Calculated properties

## ScGa3O6 (space group Pna21), (001) surface
r2SCAN results
remark: may be polar
surface energy: 1.8 J/m²

## MnFe2Ni (space group P4/mmm), (001) surface
r2SCAN results
surface energy: 2.1 J/m²

## BiAl3Ti4 (space group No. 129)
r²SCAN+rVV10 results
net moment: 0.0 μB per atom

## Rb4Ta5W10N20 (space group Amm2)
r²SCAN+rVV10 results
shear modulus: 100 GPa
Young's modulus: 261 GPa

## Ge2Sb2Se5 (space group No. 164)
r²SCAN+D4 results
volume: 25 Å³ per atom

## ZnAgCaAs2 (space group No. 156)
r2SCAN results
energy of formation: -0.6 eV per atom

## InNi5S2 (space group No. 139), (001) face
learned potential, on a structure that it relaxed and DFT didn't results
adsorption energy of CO by a learned potential, on a structure that it relaxed and DFT didn't: -0.14 eV

## Zr3ON3 (space group No. 217), (100) face
RPBE results
adsorption energy of CO by RPBE: -0.45 eV

## Sn2(AsO4)(PO4)(OH)2·2H2O (space group No. 2)
G0W0 from r²SCAN, before the exciton results
calculated band gap by G0W0, before the exciton: 6.53 eV

## Y3AlO6 (space group P21/c), (112) surface
r2SCAN results
semilocal electron affinity: 1.11 eV
semilocal ionisation energy: 6.52 eV

## In4Ni (space group No. 64), (221) face, spin-unpolarized
r²SCAN+rVV10 results
work function: 4.2 eV

## Ti2MnRu3Si2 (space group P-4m2), (111) surface
r2SCAN results
surface energy: 2.6 J/m²

## Re5NbTa4 (space group No. 166), (11-23) face
r2SCAN results
surface energy: 3.7 J/m²

## GaZnPtYb (space group No. 62), (001) face
PET-MAD, on structures that it relaxed and DFT didn't results
remark: on (001), nearest to Ga and Yb
barrier to splitting gaseous H2 by a learned potential, which relaxed the structures: 0.35 eV
transition-state energy for splitting H2 by a learned potential, which relaxed the structures: 0.35 eV

## In16SbTe7S16 (space group Cmm2)
HSEsol results
density: 4.46 g/cm³

## SnGa3InTa14C10 (space group No. 156)
r2SCAN results
net moment: 0.0 μB per atom

## SbI (space group C2/m)
r²SCAN+rVV10 results
shear modulus: 8 GPa
Young's modulus: 20 GPa

## TiSr2LiN3 (space group No. 129)
a learned potential, on slabs that it relaxed and DFT didn't results
mean surface energy of the equilibrium shape, from slabs that a learned potential relaxed and DFT didn't: 0.99 J/m²
share of the equilibrium shape on its main form of face, from slabs that a learned potential relaxed and DFT didn't: 38 %
flatness of the equilibrium shape, from slabs that a learned potential relaxed and DFT didn't: 1.68
elongation of the equilibrium shape, from slabs that a learned potential relaxed and DFT didn't: 1
sphericity of the equilibrium shape, from slabs that a learned potential relaxed and DFT didn't: 0.89

## GeSe (space group No. 29)
r²SCAN+D4 results
bulk modulus: 25 GPa
experimental value: GeSe (Pnma): bulk modulus = 37.9 GPa

## Cr2Rb6Se7 (space group No. 5)
r²SCAN+rVV10 results
remark: the magnetic order is undecided
net moment: 0.3 μB per atom

## Ga16PdNi7S32 (space group No. 12), (001) face
r²SCAN+rVV10 results
surface energy: 0.1 J/m²

## CsAsSeS5 (space group Pmn21)
r²SCAN+rVV10 results
energy above competing phases: 41 meV/atom

## V2BeO6 (space group No. 142)
PBEsol results
calculated band gap: 2.6 eV

## RbCu9HgMnSb4S13 (space group C2)
harmonic phonons (r²SCAN, with PBEsol+U's Born charges) results
lowest optical phonon at Γ (negative if imaginary) by r2SCAN: -22 cm⁻¹
highest phonon at Γ without the LO shift by r2SCAN: 362 cm⁻¹
lowest phonon among the waves that double the cell (negative if imaginary) by r2SCAN: -19 cm⁻¹
most imaginary phonon (negative, or 0 if there is none) by r2SCAN: -22 cm⁻¹
top of the phonon spectrum by r2SCAN: 366 cm⁻¹